First-principles data

Formula & Symmetry & Theory & Remark & Calculated band gap [eV] & observed \\
\hline
CsZr$_{3}$N$_{4}$ & R-3m & r2SCAN+rVV10 & - & 0.0 & - \\
PbCu$_{2}$SiS$_{4}$ & P3$_{1}$21 & an optimally tuned hybrid with spin-orbit coupling & - & 1.8 & PbCu2SiS4 (α, trigonal): band gap 1.69 eV \\
Ca15Eu(O2)16 & Amm2 & HSE06 & - & 2.3 & - \\
Zn$_{4}$V$_{2}$O$_{9}$ & P2$_{1}$ & HSE06 & - & 4.2 & - \\
bismuth arsenate (BiAsO$_{4}$) & I4$_{1}$/amd & HSE06 & - & 4.9 & - \\
KSmP$_{2}$S$_{6}$ & P2$_{1}$ & r2SCAN & 4f levels left out & 2.9 & - \\
α-ZnP2 & P43212 & HSE06 & - & 2.2 & band gap 2.18 eV (single crystal, 293 K) \\
Ca8In2O11 & P-1 & HSE06 & - & 4.7 & - \\
Ba$_{5}$Ru$_{8}$O$_{24}$(O$_{2}$)$_{2}$ & C2/m & HSE06 & - & 1.9 & - \\
V$_{14}$Mo$_{14}$O$_{76}$Te & R3 & HSE06 & - & 1.4 & - \\
TiSn$_{4}$O$_{10}$ & P-1 & HSE06 & - & 3.8 & - \\
CuAl$_{3}$Si$_{2}$O$_{10}$ & Pca2$_{1}$ & HSE06 & - & 2.6 & - \\